First-principles data

At the r2SCAN level, Rb3CrO3 (P63/mcm) shows a maximum atomic magnetic moment μ_max of 1.93 μ_B, a spontaneous magnetization of 0.00 T and a magnitude of the spin polarization at the Fermi level of 0.0 %.
At the r²SCAN+rVV10 level, Mn3TeO6 (No. 148) shows a maximum atomic magnetic moment μ_max of 4.10 μ_B, a spontaneous magnetization of 0.00 T and a ferromagnetic stabilization energy relative to the lowest competing magnetic order of -30 meV per magnetic atom.
At the r²SCAN+U level, MnGaF6 (No. 10) (remark: the magnetic order is undecided) shows a maximum atomic magnetic moment μ_max of 3.30 μ_B, a spontaneous magnetization of 0.44 T and a ferromagnetic stabilization energy relative to the lowest competing magnetic order of 0.9 meV per magnetic atom.
At the r2SCAN level, Rb2TiIrO6 (No. 36) shows a maximum atomic magnetic moment μ_max of 0.96 μ_B, a spontaneous magnetization of 0.00 T and a ferromagnetic stabilization energy relative to the lowest competing magnetic order of -63 meV per magnetic atom.
According to r2SCAN, FeNi3Be4 (P4/mmm) has a maximum atomic magnetic moment μ_max of 1.66 μ_B, a spontaneous magnetization of 0.00 T, a magnitude of the spin polarization at the Fermi level of 0.0 % and a ferromagnetic stabilization energy relative to the lowest competing magnetic order of -25 meV per magnetic atom.
According to PBE, Cs2LiGdCl6 elpasolite has a maximum atomic magnetic moment μ_max of 6.88 μ_B, a spontaneous magnetization of 0.27 T and a ferromagnetic stabilization energy relative to the lowest competing magnetic order of 0.0 meV per magnetic atom.
At the PBE level, hexagonal FeInO3 shows a maximum atomic magnetic moment μ_max of 3.39 μ_B, a spontaneous magnetization of 0.00 T and a ferromagnetic stabilization energy relative to the lowest competing magnetic order of -358 meV per magnetic atom.
At the r²SCAN+U level, NaNdVO4 (P-421m) (remark: 4f moments left out) shows a maximum atomic magnetic moment μ_max of 0.69 μ_B, a spontaneous magnetization of 0.00 T and a ferromagnetic stabilization energy relative to the lowest competing magnetic order of -53.5 meV per magnetic atom.
At the r²SCAN+rVV10 level, rhombohedral VI3 (R-3) shows a maximum atomic magnetic moment μ_max of 1.98 μ_B and a spontaneous magnetization of 0.00 T. In the lab, it shows a saturation moment per atom of 0.3 μB (magnetization).
According to r2SCAN, Cu3Pd4O8 (No. 71) has a maximum atomic magnetic moment μ_max of 0.62 μ_B, a spontaneous magnetization of 0.06 T, a magnitude of the spin polarization at the Fermi level of 74 % and a ferromagnetic stabilization energy relative to the lowest competing magnetic order of 11 meV per magnetic atom.
At the r²SCAN+U level, FeF3 (No. 193) (remark: the magnetic order is undecided) shows a maximum atomic magnetic moment μ_max of 4.09 μ_B, a spontaneous magnetization of 1.03 T and a ferromagnetic stabilization energy relative to the lowest competing magnetic order of 0.0 meV per magnetic atom. In experiments on FeF3 (R-3c), the saturation magnetisation is 0.004 T (300 K, weak ferromagnetic moment). In experiments on FeF3 (pyrochlore, Fd-3m), the ordered moment is 3.32 μB (for Fe, neutron diffraction).
According to r2SCAN, NaLiMnO3 (C2/m) has a maximum atomic magnetic moment μ_max of 2.51 μ_B, a spontaneous magnetization of 0.00 T and a ferromagnetic stabilization energy relative to the lowest competing magnetic order of -5 meV per magnetic atom.